Within DFT (PBEsol), CrNbS₄ (Cmmm, No. 65) (-1.5% (001) biaxial strain) is found to have a length of lattice vector a of 7.904 Å, a b lattice parameter of 8.027 Å, a lattice constant c of 3.401 Å, a density of 4.204 g/cc, an average nearest-neighbor distance ⟨dNN⟩ of 2.312 Å and a minimum first-shell distance around Cr of 2.279 Å.
Nb2WCN2 (Imm2) was studied in vdW-DF-cx (remark: doubtful: it includes the strain energy of another functional's geometry), where its total energy with respect to the Amm2-ordered phase equals 5.811 meV/atom.
Within DFT (PBEsol), Sn₂Ge₅Si₅ (P3m1, No. 156) (uniaxial [112̄0] strain of +3%) is found to have a total energy per atom referenced to zero strain of 6.963 meV/atom and a longitudinal stress in uniaxial tension (+) or compression (−) of 3.146 GPa.
Ca5Ni2Ag (I4/mcm) was studied in DFT (PBE), where its volume equals 26.5 Å^3/atom.
Within PET-OMat-S (machine-learned potential), CuFeRh₂F₁₂ (P1̄, No. 2) is found to have a G_Hill of 28.28 GPa and a Hill Young's modulus EH of 67.31 GPa.
Within WC, Cu2ScGaO4 (P312) is found to have a calculated electronic band gap of 1.47 eV.
Within DFT (PBEsol), AuPd₂Ge (Fm3̄m, No. 225) is found to have a density of 12.93 g/cc, an average nearest-neighbor distance ⟨dNN⟩ of 2.720 Å, a length of lattice vector a of 6.281 Å and a mean bond length between the Au site and its 8 nearest neighbours of 2.720 Å.
Pb7CaZr8O24 (Pm-3m) was studied in DFT (PBE), where its enthalpy of formation equals -2.55 eV/atom.
Within r2SCAN meta-GGA, Zn₂SeTe (P3m1, No. 156) (-1.5% (112̄0) biaxial strain) (remark: without LO-TO splitting) is found to have a maximum zone-center phonon frequency (no LO-TO splitting) of 219 cm-1.
Within PBE+U, double perovskite Ca₂FeOsO₆ is found to have a volume of 11.7 Å^3/atom.
Within r2SCAN meta-GGA, ScCdInO₄ (Imma, No. 74) (uniaxial [100] strain of +3%) is found to have a calculated minimum direct band gap of 2.293 eV.
GaPO4 (Pnma) was studied in DFT (PBEsol), where its enthalpy of formation equals -2.18 eV/atom. When GaPO4 (trigonal, P3121) is measured, the formation enthalpy is -1413 kJ/mol.
LiYAgP2 (Pmmm) was studied in DFT (PBEsol), where its minimum optical phonon frequency ω_min at the Γ point (imaginary modes negative) equals 79.27 cm-1.
Within HSE06@PBE, InSr2NbO6 (P4/mmm) is found to have a calculated electronic band gap of 1.96 eV.
Within PET-OMAD-S (machine-learned potential), ZrTiGe₂ (P6̄m2, No. 187) is found to have a G_Hill of 59.61 GPa, a Hill Young's modulus EH of 153.2 GPa, an elastic stiffness constant C11 of 171.4 GPa, an elastic stiffness constant C12 of 92.19 GPa, an elastic stiffness constant C13 of 90.15 GPa and an elastic stiffness constant C33 of 180.9 GPa.
Co₂CuNi (Cmmm, No. 65) was studied in DFT (PBE) (remark: doubtful: it includes the strain energy of another functional's geometry), where its enthalpy of formation equals 0.13 eV/atom.
Within MACE-MPA-0 (machine-learned potential), strontium disilicide (R3̄m, No. 166) is found to have an elastic stiffness constant C44 of 41.25 GPa, a polycrystalline Poisson's ratio ν (Hill average) of 0.254, a longitudinal acoustic velocity (polycrystalline average) of 5.829 km s⁻¹, a polycrystalline shear wave velocity of 3.348 km s⁻¹ and a Debye temperature (elastic) of 384.7 K. Experimentally, SrSi2 (P4332) has a Debye temperature of 380 K (polycrystal, from elastic constants, quoted from Hashimoto et al.).
Ga₂Ir (P4/mmm, No. 123) was studied in DFT-LDA, where its mean density of states in a window of roughly ±0.2 eV centred on EF equals 0.432 states/eV per atom.
Within DFT-LDA, BaSrZrSnO₆ (F4̄3m, No. 216) is found to have a calculated minimum direct band gap of 4.264 eV.
Na₆AsBi (P6̄m2, No. 187) was studied in HSEsol, where its calculated minimum direct band gap equals 0.266 eV.
Within r2SCAN meta-GGA, CaMg2Bi2 (P-3m1) is found to have a volume of 30.1 Å^3/atom. Experiment gives it a volume of 29.76 Å³/atom (diffraction).
antiperovskite Co₃SnC (+1.2% (001) biaxial strain) was studied in PET-OMat-S (machine-learned potential), where its total energy per atom referenced to zero strain equals 3.214 meV/atom and its ⟨σ∥⟩ (tension positive) equals 3.731 GPa.
Within r2SCAN meta-GGA, HfNbO₄ (P4̄m2, No. 115) (remark: doubtful: it includes the strain energy of another functional's geometry) is found to have an enthalpy of formation of -3.15 eV/atom.
BaTi2NbO6 (R32) (at 6 GPa) was studied in BLYP, where its mean density of states in a window of roughly ±0.2 eV centred on EF equals 0.809 states/eV per atom.
InScN2 (P3m1) (+1% uniaxial strain along [1-100]) was studied in DFT (PBEsol) (remark: doubtful), where its harmonic mean of the directional hole effective masses equals 0.599 m_e.
Within DFT (PBEsol), fluorite-type cobalt disilicide (+1.5% (001) biaxial strain) is found to have a volume of 12.8 Å^3/atom. Experimentally, unstrained CoSi2 (Fm-3m) has a volume of 12.87 Å³/atom (diffraction).
Within DFT (PBEsol), SbVSe₂Te₂ (P2/m, No. 10) ((100) biaxial strain, ε∥ = +2%, ε⊥ = 0) is found to have a magnetic moment per atom of 0.00 μB/atom.
Within PBE+D3(BJ), gray As (R-3m) (-1.2% uniaxial strain along [1-100]) is found to have a minimum optical phonon frequency ω_min at the Γ point (imaginary modes negative) of 164.4 cm-1.
Ga8Te2Se5S (P3m1) was studied in PET-MAD-S 1.6+D3(BJ) (machine-learned potential), where its bulk elastic modulus equals 32 GPa.
monoclinic zirconia (uniaxial [001] strain of -1%) was studied in DFT (PBEsol), where its longest Zr bond length in the first coordination shell equals 2.239 Å and its average transverse strain equals 0.185 %.
Ge₂SSe (Pmn2₁, No. 31) (under an applied pressure of 4.5 GPa) was studied in optB88-vdW, where its calculated minimum direct band gap equals 0.968 eV. In experiments on Ge2SSe (alloy, Pnma) at ambient pressure, the smallest direct gap is 1.38 eV (polarised absorption and photoreflectance).
Within PET-OMat-S (machine-learned potential), a 2D sheet of boron nitride is found to have a minimum optical phonon frequency ω_min at the Γ point (imaginary modes negative) of 784.9 cm-1.